r2SCAN+U predicts that KNi2Al2Ge2SbO12 (P-1, triclinic) has a magnetic moment of 0.0 μB per atom.
r²SCAN gives Mg2Zr6N9 (C2) a magnetic moment of 0.0 μB per atom.
r²SCAN gives PaBO4 (I41/a, tetragonal) a magnetic moment of 0.0 μB per atom.
r²SCAN gives intermetallic Hf2TiCo2Hg2 (I4/mmm, tetragonal) a density of 12.66 g/cm³, an energy above competing phases of 54 meV/atom, a cohesive energy of 4.19 eV/atom and a states at Fermi level of 0.43 per eV per atom.
r2SCAN+rVV10 gives C (Immm, orthorhombic) a volume of 10 Å³ per atom. Experimentally, it has a volume of 10.30 Å³/atom (diffraction).
r2SCAN+rVV10 predicts that Mg2InVN4 (magnesium indium vanadium nitride) (I-42m, tetragonal) has a density of 4.41 g/cm³, an energy above competing phases of 41 meV/atom and a cohesive energy of 4.69 eV/atom.
HSE predicts that Dy2O3 (dysprosium oxide) (R-3c, rhombohedral) (remark: 4f levels left out) has a calculated band gap of 5.8 eV. Experiment gives Dy2O3 (Ia-3) a band gap of 4.9 eV (optical edge).
r²SCAN gives Sc4ZrN4 (scandium zirconium nitride) (C2/m, monoclinic) a volume of 13 Å³ per atom.